DFT results

[DFT (PBEsol)] T2-Mo5B2Si, at 10 GPa: unit cell dimension a = 5.937 Å, lattice parameter c = 10.89 Å, density ρ = 9.164 g/cm³, mean NN distance = 2.268 Å, minimum first-shell coordination distance d_min of B = 2.045 Å, longest B–X distance (X = first-shell neighbor) = 2.361 Å; vs expt.: Mo5B2Si (T2, tetragonal D8, I4/mcm) at ambient pressure: density 8.8 g/cm³; Mo5B2Si (I4/mcm) at ambient pressure: a = 6.01, c = 11.049 Å (diffraction)
[BLYP] Si3H, sheet, +2% biaxial strain in its plane: conduction band minimum below the vacuum level = 3.60 eV
[DFT (r2SCAN)] rock-salt InN [Fm-3m]: mean atomic volume = 12.7 Å3/atom; vs expt.: InN (P63mc): volume 15.39 Å³/atom (diffraction)
[DFT (r2SCAN)] hexagonal ordered InGa0.5Al0.5O3 [No. 187]: hole effective mass (harmonic mean over directions) = 1.892 m₀
[HSE06@PBE] hexagonal ordered Ge1.5Si1.5N4 [No. 174], +0.8% biaxial strain in the (0001) plane: calculated Eg = 4.58 eV
[SCAN] monoclinic Co2AgCu [No. 10]: net spin moment = 0.90 Bohr magnetons per atom
[r2SCAN+rVV10] rhombohedral MoS2, +1.5% biaxial strain in the (0001) plane: ΔE vs. the undeformed cell = 6.731 meV/atom, average in-plane normal stress (+ tensile, − compressive) = 4.096 GPa
[rev-vdW-DF2] monoclinic ordered PbS0.375Se0.625 [No. 6]: mean atomic volume = 28.3 Å3/atom
[r2SCAN+D3(BJ)] monoclinic Sb2S3 [No. 12], +3% biaxial strain in the (001) plane, other dimensions held (remark: without LO-TO splitting): highest-frequency Γ mode without LO–TO splitting = 341 cm^-1
[DFT (PBE)] monoclinic ScIn4AlN6 [No. 8], -1% uniaxial strain along [100]: calculated direct gap Eg,dir = 0.867 eV
[rev-vdW-DF2] HgCdTe2 [Ima2]: configurational energy (P-4m2 ordering taken as zero) = -0.436 meV/atom
[DFT (PBEsol)] TiPd3 [Pm-3m], on the lattice of TiRh3: mean NN distance = 2.686 Å, average distance from the Pd site to its 12 nearest neighbors = 2.686 Å
[vdW-DF-cx] orthorhombic PbSi2CGe2 [No. 44], on the lattice of SnSi2CGe2: density of electronic states g(E) within roughly 0.2 eV on either side of the Fermi level = 0.276 states/eV per atom
[DFT (PBE)] orthorhombic TiSiO4 [No. 65], on the lattice of SnSiO4 (remark: doubtful): mean electronic dielectric constant ε∞ = 6.079, directionally averaged long-wavelength refractive index = 2.466
[RPBE] orthorhombic AgLiTa2O6 [No. 65], at 12 GPa: calculated Eg = 1.40 eV
[DFT (PBE)] RuMn [Cmmm] (remark: not the ground state): enthalpy of formation = 0.25 eV/atom
[revPBE] tetragonal NiRu [No. 123]: density of electronic states g(E) within roughly 0.2 eV on either side of the Fermi level = 1.428 states/eV per atom, mean Fermi speed = 3.625 10⁵ m/s
[rigid-ion Morse (force field)] monoclinic ordered Sn0.5Si0.5O2 [No. 3] (remark: without LO-TO splitting): highest-frequency Γ mode without LO–TO splitting = 995 cm^-1
[SCAN] C49 HfSi2 [No. 63]: calculated Eg = 0.00 eV; vs expt.: band gap 0 eV (metallic, no gap)
[HSE06@PBE] tetragonal Sr2ZrSnO6 [No. 123]: calculated Eg = 4.45 eV
[DFT (PBE)] MgZnO2 [P3m1], -1% uniaxial strain along [0001]: ΔE vs. the undeformed cell = 0.385 meV/atom, uniaxial stress σ (positive in tension) = -0.959 GPa
[DFT (PBE)] Ba7CaZr8O24 [Pm-3m]: mean atomic volume = 15.0 Å3/atom
[RPBE] SnGe3 [P-6m2]: enthalpy of formation = 0.05 eV/atom
[DFT (PBEsol)] Cr2PbGeI2, sheet, +0.5% biaxial strain in its plane (remark: doubtful): electron work function = 4.57 eV
[DFT (PBEsol)] cubic ZrO2 [No. 225], at 5 GPa: mean atomic volume = 10.6 Å3/atom; vs expt.: ZrO2 (Fm-3m) at ambient pressure: volume 10.99 Å³/atom (diffraction)
[DFT (PBE)] CsPbSnI5 [Fmmm]: calculated Eg = 1.74 eV
[MACE-MPA-0 (machine-learned potential)] W3Ag [P2/m], -0.5% biaxial strain in the (001) plane: ΔE vs. the undeformed cell = 0.925 meV/atom, average in-plane normal stress (+ tensile, − compressive) = -1.852 GPa
[DFT (PBEsol)] rhombohedral ordered ScGa0.5Al0.5O3 [No. 146]: hole effective mass (harmonic mean over directions) = 1.561 m₀
[DFT (PBEsol)] hexagonal Y2GaP3 [No. 187]: enthalpy of formation = -0.89 eV/atom
[AM05] Ta2S5 [Cmmm], at 4.5 GPa: density of electronic states g(E) within roughly 0.2 eV on either side of the Fermi level = 0.524 states/eV per atom
[DFT (PBEsol)] cubic TiC, +2% biaxial strain in the (111) plane: calculated Eg = 0.00 eV
[PBE+U] monoclinic LiMn2N2F2 [No. 8], +1% biaxial strain in the (001) plane, other dimensions held (remark: not the ground state): net spin moment = 1.00 Bohr magnetons per atom